Simulation summary

crystal, symmetry, functional, remark, result, lab value
monoclinic SnTi2Cu2O8, #12, r²SCAN+U, -, max. atomic moment 0.71 μB; μ0M 0.00 T; energetic preference for ferromagnetism over the lowest-lying alternative ordering -6 meV per magnetic atom, -
orthorhombic AlCoSi, #62, r2SCAN, the magnetic order is undecided, max. atomic moment 0.55 μB; μ0M 0.15 T; absolute DOS spin polarization at EF 35 %; energetic preference for ferromagnetism over the lowest-lying alternative ordering 1 meV per magnetic atom, -
cubic InBiBaRbO6, #216, r2SCAN, -, max. atomic moment 0.17 μB; μ0M 0.08 T; absolute DOS spin polarization at EF 100 %; energetic preference for ferromagnetism over the lowest-lying alternative ordering 10 meV per magnetic atom, -
tetragonal Ir3ScB, #127, r2SCAN, the magnetic order is undecided, max. atomic moment 0.22 μB; μ0M 0.00 T; absolute DOS spin polarization at EF 0.00 %; energetic preference for ferromagnetism over the lowest-lying alternative ordering -3 meV per magnetic atom, -
tetragonal NiMg4O5, #139, r²SCAN+U, -, max. atomic moment 1.66 μB; μ0M 0.00 T; energetic preference for ferromagnetism over the lowest-lying alternative ordering -84 meV per magnetic atom, -
trirutile Cr2TeO6, -, r²SCAN+U, -, max. atomic moment 2.40 μB; μ0M 0.00 T; energetic preference for ferromagnetism over the lowest-lying alternative ordering -25 meV per magnetic atom, "ordered moment = 2.45 μB (powder, for Cr, 4.2 K, neutron diffraction)"
orthorhombic V2SiO4, #74, r²SCAN+U, -, max. atomic moment 2.17 μB; μ0M 0.00 T; energetic preference for ferromagnetism over the lowest-lying alternative ordering -268.4 meV per magnetic atom, -
tetragonal SnZnCo4MnZr, #123, r2SCAN, -, max. atomic moment 3.59 μB; μ0M 0.00 T; absolute DOS spin polarization at EF 0.00 %; energetic preference for ferromagnetism over the lowest-lying alternative ordering -5 meV per magnetic atom, -
Fe2AlSb3O12, Cmmm, r²SCAN+U, -, max. atomic moment 4.03 μB; μ0M 0.00 T; energetic preference for ferromagnetism over the lowest-lying alternative ordering -25.2 meV per magnetic atom, -
monoclinic V4CaSrO8, #5, r²SCAN+U, -, max. atomic moment 1.48 μB; μ0M 0.00 T; energetic preference for ferromagnetism over the lowest-lying alternative ordering -54 meV per magnetic atom, -
orthorhombic Pd3NiO6, #55, r²SCAN+U, -, max. atomic moment 1.71 μB; μ0M 0.00 T; energetic preference for ferromagnetism over the lowest-lying alternative ordering -8 meV per magnetic atom, -
BaNi3O6, C2/m, r2SCAN, -, max. atomic moment 1.60 μB; μ0M 0.00 T; energetic preference for ferromagnetism over the lowest-lying alternative ordering -7 meV per magnetic atom, -
trigonal Co4YLu, #164, r2SCAN, -, max. atomic moment 1.70 μB; μ0M 0.65 T; absolute DOS spin polarization at EF 39 %; energetic preference for ferromagnetism over the lowest-lying alternative ordering 53 meV per magnetic atom, -
tetragonal Ni4KO8, #87, r²SCAN+U, -, max. atomic moment 0.55 μB; μ0M 0.09 T; absolute DOS spin polarization at EF 100 %; energetic preference for ferromagnetism over the lowest-lying alternative ordering 6 meV per magnetic atom, -
orthorhombic FeHg3S4, #25, r2SCAN, -, max. atomic moment 3.27 μB; μ0M 0.00 T; energetic preference for ferromagnetism over the lowest-lying alternative ordering -99 meV per magnetic atom, -
orthorhombic V3B2O6, #58, r²SCAN+U, -, max. atomic moment 2.25 μB; μ0M 0.00 T; energetic preference for ferromagnetism over the lowest-lying alternative ordering -78 meV per magnetic atom, -